Simulation summary

compound; symmetry; case; method; result; measured
AlBNAs; P6̄m2; -; PBE+D3(BJ); "lattice parameter along the a axis 3.249 Å; lattice parameter c 6.527 Å; crystal density 3.526 g/cm3; average distance from each atom to its closest neighbor 1.876 Å"; -
LiPtF₆; R3̄; uniaxial strain ε = -0.5% along [0001]; DFT (PBE); "lattice parameter along the a axis 5.189 Å; lattice parameter c 13.61 Å; crystal density 4.961 g/cm3; average distance from each atom to its closest neighbor 1.938 Å; shortest Li–X distance (X in the first shell) 2.043 Å; d_max from Li to its first coordination shell 2.043 Å"; unstrained LiPtF6 (R-3): a = 5.027, c = 13.656 Å (299 K, synchrotron powder XRD)
Nb5Si3; I4/mcm; +1% biaxial strain in the (001) plane; DFT (PBEsol); "lattice parameter along the a axis 6.611 Å; lattice parameter c 11.72 Å; crystal density 7.117 g/cm3; average distance from each atom to its closest neighbor 2.567 Å; shortest Nb–X distance (X in the first shell) 2.591 Å; d_max from Nb to its first coordination shell 3.226 Å"; unstrained Nb5Si3 (α, tetragonal, I4/mcm): a = 6.57 Å, density = 7.09 g/cm³ (from X-rays)
tetragonal zirconium oxysulfide; -; uniaxial strain ε = -1% along [110]; DFT (PBEsol); "lattice parameter along the a axis 3.556 Å; lattice parameter c 6.347 Å; crystal density 5.765 g/cm3; average distance from each atom to its closest neighbor 2.357 Å; shortest O–X distance (X in the first shell) 2.173 Å; d_max from O to its first coordination shell 2.173 Å"; unstrained ZrOS (phase not stated): density = 4.87 g/cm³
WMo₃Se₃Te₅; P3m1; -; rev-vdW-DF2; "lattice parameter along the a axis 3.443 Å; lattice parameter c 27.41 Å; crystal density 7.945 g/cm3; average distance from each atom to its closest neighbor 2.656 Å; shortest Te–X distance (X in the first shell) 2.715 Å; d_max from Te to its first coordination shell 2.725 Å"; -
Sr₂Pb₂O₃S; Fmm2; biaxially strained by -0.8% in the (001) plane; rev-vdW-DF2; "lattice parameter along the a axis 7.626 Å; b 10.42 Å; lattice parameter c 8.500 Å; crystal density 6.587 g/cm3; average distance from each atom to its closest neighbor 2.451 Å; shortest S–X distance (X in the first shell) 2.839 Å"; -
MnAl3BC2; P63/mmc; -; DFT (PBE); "lattice parameter along the a axis 3.381 Å; lattice parameter c 16.07 Å"; -
WN; P63mc; -; DFT (PBE); "lattice parameter along the a axis 2.918 Å; lattice parameter c 6.459 Å; crystal density 13.79 g/cm3; average distance from each atom to its closest neighbor 2.006 Å; smallest separation between any tungsten atom and another atom 2.006 Å"; WN (phase not stated): density = 15940 kg/m³
hexagonal molybdenum phosphide; -; -; DFT (PBE); "lattice parameter along the a axis 3.242 Å; lattice parameter c 3.195 Å; crystal density 7.248 g/cm3; average distance from each atom to its closest neighbor 2.461 Å"; a = 3.23, c = 3.207 Å (WC type, hexagonal), density = 7.34 g/cm³
enargite Cu₃AsS₄; -; biaxially strained by +1.6% in the (001) plane; r2SCAN meta-GGA; "lattice parameter along the a axis 7.489 Å; b 6.506 Å; lattice parameter c 6.074 Å; crystal density 4.419 g/cm3; average distance from each atom to its closest neighbor 2.265 Å; shortest S–X distance (X in the first shell) 2.245 Å"; "Cu3AsS4 (Pmn21): a = 7.426, b = 6.452, c = 6.163 Å (diffraction, on the paper's own axes); unstrained Cu3AsS4 (enargite, Pmn21): density = 4.463 g/cm³ (299 K)"
NiZnGe₂O₆; C2/c; -; PBE+U; "lattice parameter along the a axis 9.829 Å; b 9.117 Å; lattice parameter c 5.250 Å; angle β between the conventional lattice vectors a and c 103.1 °"; -
CdHgZnTe₃; Cm; -; r2SCAN meta-GGA; "lattice parameter along the a axis 15.03 Å; b 4.524 Å; lattice parameter c 6.430 Å; crystal density 6.395 g/cm3; average distance from each atom to its closest neighbor 2.712 Å; angle β between the conventional lattice vectors a and c 115.3 °"; -
Mn₄Co₄CN; P4/mmm; -; DFT (PBEsol); "lattice parameter along the a axis 3.683 Å; lattice parameter c 7.535 Å; crystal density 7.824 g/cm3; average distance from each atom to its closest neighbor 1.998 Å"; -
HfZrMo₂N₄; Pmm2; biaxially strained by +1% in the (001) plane; r2SCAN meta-GGA; "lattice parameter along the a axis 3.027 Å; b 5.622 Å; lattice parameter c 5.174 Å; crystal density 9.765 g/cm3; average distance from each atom to its closest neighbor 2.216 Å; shortest N–X distance (X in the first shell) 2.199 Å"; -
germanium monoxide (GeO); Cmc2₁; P = 2 GPa; rev-vdW-DF2; "lattice parameter along the a axis 4.451 Å; b 4.692 Å; lattice parameter c 10.82 Å; crystal density 5.209 g/cm3; average distance from each atom to its closest neighbor 1.956 Å; shortest O–X distance (X in the first shell) 1.956 Å"; -
PbGeSSe; Pm; biaxially strained by -2.4% in the (001) plane; rev-vdW-DF2; "lattice parameter along the a axis 4.278 Å; b 3.944 Å; lattice parameter c 11.49 Å; crystal density 6.698 g/cm3; average distance from each atom to its closest neighbor 2.654 Å; shortest Se–X distance (X in the first shell) 2.610 Å"; -
TaNb2CN2; C2/m; at 8 GPa; DFT (PBE); "lattice parameter along the a axis 16.27 Å; b 3.111 Å; lattice parameter c 5.377 Å; crystal density 10.52 g/cm3; average distance from each atom to its closest neighbor 2.191 Å; shortest C–X distance (X in the first shell) 2.175 Å"; -
HfGe2Si3N8; C2; -1% biaxial strain in the (001) plane; r2SCAN meta-GGA; "lattice parameter along the a axis 9.455 Å; b 6.570 Å; lattice parameter c 6.511 Å; crystal density 5.747 g/cm3; average distance from each atom to its closest neighbor 1.759 Å; shortest Si–X distance (X in the first shell) 1.696 Å"; -
MgCdSnGeO₆; R3; uniaxial strain ε = -1% along [11̄00]; DFT (PBEsol); "lattice parameter along the a axis 5.217 Å; lattice parameter c 13.82 Å; crystal density 6.441 g/cm3; average distance from each atom to its closest neighbor 1.967 Å; shortest Cd–X distance (X in the first shell) 2.159 Å; d_max from Cd to its first coordination shell 2.166 Å"; -
body-centered cubic nickel; -; -; DFT (PBE); "lattice parameter along the a axis 2.801 Å; crystal density 8.868 g/cm3; average distance from each atom to its closest neighbor 2.426 Å"; "Ni (Fm-3m): density = 8.9 g/cm³ (fibre); Ni (bcc, Im-3m): a = 2.82 Å (film, for GaAs(001), epitaxial on GaAs(001), grown at 170 K)"
Fe₂NiP₂O₈; P2₁/c; -; PBE+U; "lattice parameter along the a axis 6.097 Å; b 4.773 Å; lattice parameter c 10.53 Å; angle β between the conventional lattice vectors a and c 90.40 °"; a = 5.99, b = 4.732, c = 10.363 Å (powder, 295 K, Guinier X-ray diffraction, on the paper's own axes)
TaVSe₅; I4mm; P = 2 GPa; DFT (PBEsol); "lattice parameter along the a axis 6.570 Å; lattice parameter c 11.24 Å; crystal density 4.290 g/cm3; average distance from each atom to its closest neighbor 2.304 Å; shortest Ta–X distance (X in the first shell) 2.331 Å; d_max from Ta to its first coordination shell 2.434 Å"; -
Ba₂HfPbO₆; P4/mmm; biaxially strained by +0.75% in the (001) plane; DFT (PBEsol); "lattice parameter along the a axis 4.242 Å; lattice parameter c 8.369 Å; crystal density 8.338 g/cm3; average distance from each atom to its closest neighbor 2.262 Å; shortest Ba–X distance (X in the first shell) 2.963 Å; d_max from Ba to its first coordination shell 3.000 Å"; -
MgNiB₃O₇; Cmme; -; PBE+U; "lattice parameter along the a axis 7.861 Å; b 11.70 Å; lattice parameter c 4.445 Å"; -
CrMn₂BSi; I4/mcm; -; DFT (PBE); "lattice parameter along the a axis 5.246 Å; lattice parameter c 8.133 Å"; -
Rb₄KNaAu₂O₂; P4/mmm; biaxially strained by -3% in the (001) plane; DFT (PBEsol); "lattice parameter along the a axis 5.384 Å; lattice parameter c 9.724 Å; crystal density 4.889 g/cm3; average distance from each atom to its closest neighbor 2.737 Å; shortest K–X distance (X in the first shell) 2.619 Å; d_max from K to its first coordination shell 2.619 Å"; -
ordered InP₀.₅As₀.₅; R3m; -; DFT (PBEsol); "lattice parameter along the a axis 4.232 Å; lattice parameter c 82.93 Å; crystal density 5.199 g/cm3; average distance from each atom to its closest neighbor 2.573 Å; shortest P–X distance (X in the first shell) 2.548 Å; d_max from P to its first coordination shell 2.573 Å"; -
Ti5MoIr6; Pm; +0.75% biaxial strain in the (010) plane; DFT (PBEsol); "lattice parameter along the a axis 5.448 Å; b 4.403 Å; lattice parameter c 7.476 Å; crystal density 13.91 g/cm3; average distance from each atom to its closest neighbor 2.612 Å; shortest Mo–X distance (X in the first shell) 2.611 Å"; -
Zn₆S₂Se₃Te; Cm; uniaxial strain ε = -3.6% along [010]; DFT (PBEsol); "lattice parameter along the a axis 13.21 Å; b 3.835 Å; lattice parameter c 11.44 Å; crystal density 5.213 g/cm3; average distance from each atom to its closest neighbor 2.380 Å; shortest S–X distance (X in the first shell) 2.316 Å"; -
TiWO₅; Pmn2₁; P = 5 GPa; r2SCAN meta-GGA; "lattice parameter along the a axis 3.750 Å; b 3.838 Å; lattice parameter c 12.40 Å; crystal density 5.798 g/cm3; average distance from each atom to its closest neighbor 1.792 Å; shortest Ti–X distance (X in the first shell) 1.692 Å"; -
CuBi; P6₃/mmc; uniaxial strain ε = +3.6% along [11̄00]; DFT (PBEsol); "lattice parameter along the a axis 4.443 Å; lattice parameter c 5.056 Å; crystal density 10.76 g/cm3; average distance from each atom to its closest neighbor 2.675 Å; shortest Cu–X distance (X in the first shell) 2.528 Å; d_max from Cu to its first coordination shell 2.850 Å"; -
PbTi₂SnO₆; P4/mmm; P = 1.5 GPa; DFT (PBEsol); "lattice parameter along the a axis 3.900 Å; lattice parameter c 7.800 Å; crystal density 7.245 g/cm3; average distance from each atom to its closest neighbor 2.108 Å; shortest Pb–X distance (X in the first shell) 2.758 Å; d_max from Pb to its first coordination shell 2.771 Å"; -